Simulation summary

As measured, BaGe2 (Pnma) has a band gap of 1.0 eV (orthorhombic). Calculations on orthorhombic barium germanide (BaGe₂) in Pnma with HSEsol yield a calculated energy gap of 0.87 eV. With r²SCAN, we obtain for tetragonal strontium silver oxide (Sr₅Ag₂O₈) in I4/mmm a net magnetization of 0.00 Bohr magnetons per atom. Calculations on rhombohedral platinum lead tin selenide (Pt₃PbSnSe₂) in R3̄m (non-spin-polarized) with r2SCAN+rVV10 yield a shear modulus μ of 10.7 GPa and a Young's modulus of 30.4 GPa. Calculations on monoclinic intermetallic TiTaMo in C2/m with r²SCAN yield a crystal density of 10.76 g cm⁻³, an energy relative to competing phases of 7 meV/atom, an E_coh of 6.22 eV per atom and a N(E_F) of 0.91 per eV per atom. With r2SCAN+rVV10, we obtain for monoclinic potassium cadmium tin arsenide (K₂Cd₃SnAs₄) in Cm a ΔH_f of -0.41 eV per atom. Calculations on rhombohedral YBi(BO₃)₂ in R3̄ with AFQMC on cohesion (against r2SCAN) yield a change in cohesive energy on going from DFT to auxiliary-field QMC of -0.01 eV per atom. With GGA-PBEsol, we obtain for hexagonal intermetallic LiRh in P6̄m2 a ΔH_f of -0.13 eV per atom. Experimentally, CdSnP2 (I-42d) has a band gap of 1.17 eV. With HSE, we obtain for chalcopyrite CdSnP2 in I-42d a calculated smallest direct gap of 1.20 eV. With the RPA on formation and cohesion (on r2SCAN's orbitals), we obtain for SrCaCl2F2 in P4/nmm a cohesive energy E_coh from ACFDT-RPA of 4.67 eV per atom and an E_f (RPA) of -3.53 eV per atom. With spin-polarised G0W0@HSE06 (with PBEsol+U's spin-orbit coupling added), we obtain for rhombohedral titanium oxide (Ti₈O₁₃) in R3̄ a CBM spin splitting (G0W0+SOC, HSE06 starting point) of 0.00 eV, a HSE06+G0W0 band gap with spin-orbit coupling of 2.02 eV and an onset of unoccupied d states measured from E_C (G0W0+SOC, HSE06 starting point) of 0.00 eV. With r²SCAN, we obtain for the (101̄1) facet of rhombohedral magnesium rhodium silicide (Mg₂Rh₃Si) in R3̄m a surface energy of 1.59 J/m^2. In the lab, Mg0.25Zn0.75O (alloy, wurtzite, P63mc) shows a band gap of 3.8 eV (film, 300 K, optical absorption). Calculations on monoclinic ordered Mg₀.₂₅Zn₀.₇₅O in Cm with HSE yield a calculated smallest direct gap of 3.06 eV, a crystal density of 4.962 g cm⁻³ and an energy relative to competing phases of 19 meV/atom. With r2SCAN+U, we obtain for monoclinic magnesium vanadium oxide (Mg₄VO₅) in C2/m a max. atomic moment of 2.20 μ_B, a saturation magnetisation μ_0M_s of 0.00 T and an energy gain of the FM state over the most stable alternative spin configuration of -142 meV per magnetic atom. Calculations on orthorhombic intermetallic Ti₂Pd₂Au in Cmcm with r²SCAN yield a bulk modulus B of 167 GPa. Calculations on tetragonal ordered Hf₀.₂₅Zr₀.₇₅O₂ in I4̄2m with r²SCAN yield a ΔH_f of -3.73 eV per atom. With r²SCAN, we obtain for monoclinic hafnium zirconium oxide (Hf₂ZrO) in Cc a shear modulus μ of 78 GPa and a Young's modulus of 200 GPa. With r2SCAN+rVV10, we obtain for the (230) facet of orthorhombic Cd₄OS₃ in Pmn2₁ a surface energy of 0.61 J/m^2. Calculations on Ti₂AuN MAX phase with r²SCAN yield a mean atomic volume of 13.3 Å3/atom. Calculations on monoclinic thallium bismuth fluoride (TlBi₂F₇) in P2₁/c with HSE yield a calculated smallest direct gap of 5.48 eV. When Cr2Se3 (R-3) is measured, the ordered moment is 2.6 μB (for Cr, 6.5 K, quoted from the magnetic structure study of Adachi et al.). With r²SCAN, we obtain for trigonal chromium selenide (Cr₂Se₃) in P3̄1c a max. atomic moment of 3.02 μ_B, a saturation magnetisation μ_0M_s of 0.68 T, a magnitude of the spin polarization at the Fermi level of 99 % and an energy gain of the FM state over the most stable alternative spin configuration of 14 meV per magnetic atom. Calculations on the (0001) facet of trigonal K₂Al₂As₂O₇ in P3̄m1 with r²SCAN yield an ionization energy of 4.51 eV. With r²SCAN, we obtain for trigonal lithium calcium nickel arsenide (LiCaNi₂As₂) in P3̄m1 a mean atomic volume of 15.8 Å3/atom. As measured, CrSi (P213) has a formation enthalpy of -0.325 eV/atom (298 K). Calculations on FeSi-type CrSi with r²SCAN yield a ΔH_f of -0.17 eV per atom. With r²SCAN, we obtain for rhombohedral titanium molybdenum carbide (Ti₃MoC₄) in R3̄m a ΔH_f of -0.75 eV per atom.